crystal  space group  system  functional  remark  volume per atom [Å3/atom]  lab value
rhombohedral CrF₃  #167  -  HSEsol  -  11.9  -
orthorhombic K₂AgVS₄  #70  -  r2SCAN  -  26.3  volume 26.18 Å³/atom (diffraction)
sphalerite ZnSe  -  r2SCAN-optimized structure  AFQMC  in a supercell of 8 atoms, carried to the infinite crystal by the RPA  22.8  volume 22.76 Å³/atom (diffraction)
YAlO₃ perovskite  -  -  BLYP  -  10.7  YAlO3 (P63/mmc): volume 12.34 Å³/atom (diffraction)
delta-AlO(OH)  #31  -  r2SCANh  -  7.0  volume 7.05 Å³/atom (diffraction)
hexagonal Ni₂P  #189  -  r2SCAN-L  -  11.2  volume 11.17 Å³/atom (diffraction)
cubic V  #229  -  SCAN  -  13.2  volume 13.82 Å³/atom (diffraction)
Eu₃Fe₅O₁₂ garnet  -  -  r2SCAN+D4  -  12.1  volume 12.20 Å³/atom (diffraction)
Ni2Mo3O8  P63mc  -  optB86b-vdW  -  10.8  -
cubic YB₆  #221  -  r2SCAN+D3  -  9.7  -
hexagonal IrSi₃  #186  -  HSE06+D3  -  14.6  volume 13.57 Å³/atom (diffraction)
UN  Fm-3m  -  SCAN  -  14.1  volume 14.62 Å³/atom (diffraction)
Ca2AlTaO6  P21/c  -  PBE  -  11.3  -
trirutile CoTa₂O₆  -  -  r2SCAN+rVV10  -  11.3  volume 11.43 Å³/atom (diffraction)
AlVTe2O8  P21/c  -  PBE+U  -  14.0  volume 13.05 Å³/atom (298 K, diffraction)
tetragonal KO₂  #139  -  LDA  -  14.9  volume 18.16 Å³/atom (diffraction)
cubic BaF₂  #225  -  AM05  -  19.6  volume 19.86 Å³/atom (diffraction)
cubic Laves phase GdPt₂  -  -  B3LYP  -  19.8  volume 18.54 Å³/atom (diffraction)
trigonal Te  -  -  LAK  -  42.4  volume 33.77 Å³/atom (diffraction)
hexagonal CdS  -  -  PET-MAD (a learned potential that was trained on r2SCAN), at its own relaxed structure and not DFT's  -  25.4  volume 25.12 Å³/atom (diffraction)
hexagonal Mn₃Sn  #194  -  HSE06  -  18.5  volume 15.77 Å³/atom (diffraction)
CeOs4P12  Im-3  -  SCAN  -  15.3  -
L12 Mn₃Ir  -  -  LDA  -  11.3  -
CaCu5-type LaNi₅  -  -  r2SCAN0  -  14.7  volume 14.42 Å³/atom (diffraction)